| crystal | space group | system | expt. | theory | remark | result |
|---|---|---|---|---|---|---|
| Hf1 S6 Zr1 | Pm | - | - | HSE06 hybrid DFT | - | calculated E_gap 1.91 eV |
| Al24 B7 N32 Ni1 | P1 | - | - | r2SCAN meta-GGA | - | calculated E_gap 0.90 eV |
| double perovskite Sr2CaWO6 | P21/c | - | volume = 13.84 Å³/atom (293 K, diffraction) | r²SCAN+rVV10 | - | mean atomic volume 13.7 Å3/atom |
| BaZnO2 (barium zinc oxide) | P3121 | - | - | r2SCAN meta-GGA | - | electronic part of the relative permittivity (εel) 3.87; frequency of the softest optical mode at the Brillouin-zone center 76 cm⁻¹; highest Γ-point phonon frequency including LO–TO splitting 629 cm⁻¹ |
| Ge1 Te4 Zr1 | Cmc21 | - | - | r²SCAN, over all directions | - | electron band mass 0.39 m0 |
| N3 Zn1 Zr4 | P63/mmc | - | - | r2SCAN meta-GGA | - | bulk elastic modulus 180 GPa |
| As1 Be1 Ge1 P1(010) slab | Cc | - | - | r²SCAN+rVV10 | - | surface energy 1.15 J/m2 |
| Sr16Cu7TiO28 | P1 | - | - | r²SCAN+U | the magnetic order is undecided | site magnetic moment (max.) 0.62 μB; μ_0M_s 0.02 T; energetic preference for ferromagnetism over the lowest-lying alternative ordering 0.0 meV per magnetic atom |
| B4 Sr1(100) slab | P4/mbm | - | - | r²SCAN+rVV10 | - | surface energy 1.98 J/m2 |
| Nb2 O8 Ti1 Zn1 | C2/c | - | - | HSE06 hybrid DFT | - | calculated smallest direct gap 4.58 eV |
| Al1 B6 V2 | P6/mmm | - | - | r2SCAN meta-GGA | - | mass density 4.47 g cm⁻³; energy above the lowest-energy combination of other phases 27 meV per atom; energy of cohesion 6.07 eV/atom; DOS at EF 0.24 per eV per atom |
| Ca6 Hf1 O8 | Fm-3m | - | - | r²SCAN+U, scaled to measurement | - | Mn²⁺ emission energy (r2SCAN+U) 2.05 eV |
| Fe5 Si1 | P-3m1 | - | - | r2SCAN meta-GGA | - | calculated E_gap 0.00 eV |
| RbLiMoO4 | Cc | (11-1) surface | - | r²SCAN+rVV10 | - | surface energy 0.43 J/m2 |
| Mo1 O6 Rh2(110) slab | P42/mnm | - | - | r²SCAN+rVV10 | - | WF 5.87 eV |
| V2InN | P63/mmc | - | - | DFT (PBEsol) | - | mass density 7.49 g cm⁻³; energy above the lowest-energy combination of other phases 111 meV per atom; DOS at EF 0.74 per eV per atom |
| Al1 Sb1 Te1 Zn1(11-20) slab | R3m | - | - | r2SCAN meta-GGA | - | surface energy 0.48 J/m2 |
| Al1 Co2 Ga1(001) slab | P4/mmm | - | - | r2SCAN meta-GGA | - | surface energy 2.51 J/m2 |
| Fe3AlSi2 | P-3m1 | - | - | r2SCAN meta-GGA | - | mass density 6.63 g cm⁻³; energy above the lowest-energy combination of other phases 6 meV per atom; energy of cohesion 4.77 eV/atom; DOS at EF 0.51 per eV per atom |
| BaGa2O4 (barium gallate) | P63 | (10-12) surface | - | r2SCAN meta-GGA | - | surface energy 1.19 J/m2 |
| O4 Rh2 Sr1 | Pmmn | - | - | r2SCAN meta-GGA | - | mass density 6.33 g cm⁻³; energy above the lowest-energy combination of other phases 5 meV per atom; energy of cohesion 5.03 eV/atom |
| La8Ti8Sb7AsO48 | P312 | (10-10) surface | - | r2SCAN meta-GGA | may be polar | surface energy 1.62 J/m2 |
| Ag1 As1 Ga2 Se2 | I-4m2 | neutral Se vacancy, Se-rich | - | r2SCAN meta-GGA | - | defect formation enthalpy ΔHf 2.28 eV |
| L21 Co2FeAl | - | - | - | r2SCAN meta-GGA | - | square root of the Fermi-surface average of v_F² 8.12 10⁵ m/s; plasma frequency ωp along a 5.74 eV; unscreened plasma frequency along b 5.74 eV; ωp,c 5.74 eV |
| As1 Cl4 Cs10 N1 S8(110) slab | Imm2 | - | - | r2SCAN meta-GGA | - | surface energy 0.04 J/m2 |
| Ba3SiO5 (tribarium silicate) | I4/mcm | neutral O vacancy, O-rich | - | r2SCAN meta-GGA | - | defect formation enthalpy ΔHf 6.17 eV |
| LiGa | Fd-3m | (111) surface | - | r²SCAN+rVV10 | - | surface energy 0.71 J/m2 |
| CuPt-ordered GaAlAs2 | R3m | - | - | a search for surface states (r²SCAN+rVV10) | may differ on a face or cut of like energy | calculated extent of unoccupied surface states into the band gap 0.18 eV; calculated in-gap extent of occupied surface states above the bulk VBM 0.00 eV; calculated portion of the bandgap spanned by surface states 0.18 eV |
| Hf2 Ni12 P7 | P-6 | - | - | r2SCAN meta-GGA | - | bulk elastic modulus 210 GPa |
| Ga1 K1 Te2 | I-42d | - | - | r2SCAN meta-GGA | - | calculated E_gap 1.80 eV |
| Co1 Sc1 | Pm-3m | - | - | r2SCAN meta-GGA | - | mass density 5.58 g cm⁻³; energy of cohesion 4.67 eV/atom; DOS at EF 0.285 per eV per atom |
| Cl48 Cs8 K8 Pb15 Rh1 | P-1 | - | - | r²SCAN+rVV10 | - | mass density 4.07 g cm⁻³; energy above the lowest-energy combination of other phases 44 meV per atom; energy of cohesion 3.37 eV/atom |